Calculated properties

formula & symmetry & case & experiment & method & remark & result \\
\hline
MoWV2O8 & P1 & - & - & r²SCAN & - & volume 10 Å³/atom \\
WMoS3Se & Cm & - & - & r2SCAN+D3(BJ) & - & volume 19 Å³/atom \\
W2MoSi6 (0 0 1) & C222 & 13.2 Å thick & - & GGA-PBEsol & - & mean distance to the nearest neighbour 2.502 Å; distance between the film's outermost nuclei 11.11 Å; shortest distance between two atoms 2.432 Å \\
Cs2AgBi & Cmcm & - & - & HSE06 & - & calculated band gap 1.2 eV \\
rock-salt hafnium monocarbide (0 0 1) & Fm-3m & 6.9 Å thick & - & GGA-PBEsol & - & density of states within about 0.2 eV of the Fermi level 0.169 states/eV per atom \\
beta-NaFeO2-type zinc germanium nitride & - & - & volume = 11.40 Å³/atom (diffraction) & GGA-PBE & - & volume 12 Å³/atom \\
R8 Si & R-3 & - & Si (Fd-3m): smallest direct gap = 3.4 eV (300 K) & HSEsol & doubtful: the gap is so narrow that the bands may be crossed or inverted & calculated smallest direct gap 1.478 eV \\
Mo2CoS4 & C2/m & (001) surface, 5.4 Å film & - & r²SCAN & - & work function 5.2 eV \\
WP & P-6m2 & - & WP (MnP-type, Pnma): density = 12.3 g/cm³ & GGA-PBEsol & - & lattice constant a 3.214 Å; lattice constant c 3.196 Å; density 12.48 g/cm³; mean distance to the nearest neighbour 2.449 Å; shortest distance between two atoms 2.449 Å \\
Li3Cd & Fm-3m & - & - & GGA-PBEsol & - & formation energy -0.2 eV/atom \\
HfSSe & P3m1 & two-dimensional structure, layer count 4 & - & PBE+rVV10L & - & calculated smallest direct gap 1.526 eV \\
Lu2AlGaB8 & Amm2 & neutral point defect V_Lu, 24-atom simulation cell, with respect to the elemental phases & - & r²SCAN & - & formation energy 4.0 eV \\